## monoclinic GaAl4As3Sb2 (Cm), neutral missing Al atom (next to 2 As and 2 Sb), 30-atom cell, μi = μi(pure element)
PET-MAD-S 1.6 (machine-learned potential) results
defect formation enthalpy ΔHf: 3.04 eV

## In3AlGa2P3As3 (Cm), (010) surface, 18.3 Å film
r2SCAN+D3(BJ) results
ionization potential: 5.09 eV

## Ti2SiGe3 (C2), (100) surface, 8.7 Å film
LDA results
specific surface energy: 1.75 J m⁻²

## tellurium, (0001)-oriented slab, slab thickness of about 14 Å
PBEsol+D3(BJ) results
calculated electronic band gap: 0.00 eV

## rhombohedral MoCrB4 (R-3m), P incorporated on the B sublattice (site 4 of 4), 12.5% P substitution
LDA results
electronic density of states near the Fermi level (within about 0.4 eV): 0.473 states/eV per atom

## half-Heusler ScPdSb, Sr incorporated on the Sc sublattice, 1/8 substitution
GGA-PBEsol results
calculated maximum gap around the Fermi energy: 0.357 eV
calculated E_gap (HOMO-LUMO): 0.000 eV
experiment: undoped ScPdSb (F-43m): band gap 0.23 eV

## trigonal GdSc2InO6 (P-3m1)
MACE-MPA-0 (machine-learned potential) results
volume: 12.4 A^3/atom

## trigonal Ta2Nb2CN3 (P3m1), neutral antisite N on the C sublattice, 32-atom cell, μi = μi(pure element)
GGA-PBE results
defect formation enthalpy ΔHf: -0.98 eV

## SrNi2Ge2 (I4/mmm)
GGA-PBEsol results
lattice parameter a: 4.130 Å
lattice parameter c: 10.18 Å
mass density: 6.699 g/cm3
average nearest-neighbor distance: 2.531 Å
shortest interatomic distance: 2.353 Å
experiment: a = 4.178, c = 10.252 Å (ThCr2Si2 type, polycrystal, powder X-ray diffraction)

## (100)-oriented tetragonal InAl2As3 surface (I-4m2), t_film = 8.2 Å
LDA results
average nearest-neighbor distance: 2.459 Å
extent of the slab's atomic coordinates along the surface normal: 6.703 Å
shortest interatomic distance: 2.412 Å

## (010)-oriented monoclinic NbWGe2Si2 surface (Cm), t_film = 6.6 Å
r2SCAN+rVV10 results
remark: doubtful: it includes the strain energy of another functional's geometry
specific surface energy: 2.58 J m⁻²

## trigonal InGaSb2 (P3m1), neutral antisite Sb on the In sublattice, cell size N_atoms = 36
PBE0 results
total spin magnetic moment of the cell: 2 μB
maximum local spin moment: 0.086 μB

## (100)-oriented orthorhombic Co2NiSi6 surface (Immm), t_film = 5.7 Å
WC results
electronic density of states near the Fermi level (within about 0.2 eV): 0.475 states/eV per atom

## cubic ZrNbF6 (Fm-3m)
r²SCAN results
lattice parameter a: 8.313 Å

## α-cristobalite SiO2 (P41212), (001) surface, 5.3 Å film
GGA-PBEsol results
specific surface energy: 2.06 J m⁻²
experiment: SiO2 (phase not stated): mean surface energy 0.307 J/m² (silica)

## monoclinic SnPtS2Se2 (Pm), two-dimensional crystal, number of layers: 1
HSE06@PBE results
calculated smallest direct gap: 2.011 eV

## orthorhombic SnSi5Ge6 (Pmm2), neutral Sn self-interstitial, 24-atom cell, μi = μi(pure element)
MACE-MPA-0 (machine-learned potential) results
defect formation enthalpy ΔHf: 2.85 eV

## (110)-oriented H4NBr phase IV surface, t_film = 14.0 Å
GGA-PBEsol results
calculated smallest direct gap: 3.836 eV

## monoclinic Ta3Nb4VC2N6 (Cm)
GGA-PBEsol results
formation energy from the elements: -1.07 eV per atom

## MnBi, (10-10) film, about 11 Å thick, with P for the outermost Bi
GGA-PBE results
WF: 4.58 eV

## (110)-oriented orthorhombic zirconium disilicide surface (Cmcm), t_film = 14.3 Å
LDA results
remark: doubtful: it includes the strain energy of another functional's geometry
specific surface energy: 2.12 J m⁻²

## CuPt-ordered InAlP2 (R3m), (11-20) surface, 4.0 Å film
GGA-PBE results
average nearest-neighbor distance: 2.366 Å
extent of the slab's atomic coordinates along the surface normal: 2.661 Å
shortest interatomic distance: 2.308 Å

## triclinic Na10In2Se3S5 (P1)
vdW-DF-cx results
mh* (harmonic average over directions): 0.629 m_0
Na5InS4–Na5InSe4 mixing energy (P21/m endmembers as reference): 0.993 meV per atom

## monoclinic HfWO4 (Pc), N incorporated on the O sublattice (site 4 of 4), 1/16 substitution
r²SCAN results
lattice parameter a: 5.030 Å
lattice constant b: 5.056 Å
lattice parameter c: 5.291 Å
mean dopant–neighbour distance over the 3 closest atoms: 2.012 Å
volume change per atom: 0.369 %

## (100)-oriented tetragonal Pb5S2Se2Te surface (I4mm), t_film = 8.6 Å
LDA results
ionization potential: 4.72 eV

## monoclinic Pt3Pd2 (C2/m)
EAM (force field) results
VRH shear modulus G: 65.26 GPa
isotropic Young's modulus in the Voigt–Reuss–Hill (VRH) scheme: 181.7 GPa
Poisson's ratio (Hill): 0.392
polycrystalline longitudinal sound velocity: 4.523 km/s
aggregate shear-wave velocity VS: 1.909 km/s
elastic Debye temperature θD: 261.7 K

## (100)-oriented α-zirconium monosilicide surface (Pnma), t_film = 3.5 Å
GGA-PBEsol results
specific surface energy: 2.54 J m⁻²

## monoclinic Ge15Si (Pm), neutral missing Ge atom (site 14 of 15), cell size N_atoms = 32
GGA-PBE results
mean outward relaxation of the nearest neighbours around the defect: -0.202 Å
maximum change in position of a host atom: 0.427 Å

## (001)-oriented orthorhombic Mn2ZnS3 surface (Immm), t_film = 5.3 Å
PET-OMat-S (machine-learned potential) results
remark: not the ground state
specific surface energy: 0.79 J m⁻²

## In2SeS, two-dimensional crystal
HSE results
remark: doubtful
ionization potential: 6.64 eV

## NiO8ICl (R3)
r2SCAN+rVV10 results
maximum local spin moment: 1.658 μB

## CdHgSe2 (P3m1), neutral Hg vacancy, 36-atom cell
GGA-PBEsol results
calculated E_gap (HOMO-LUMO): 0.000 eV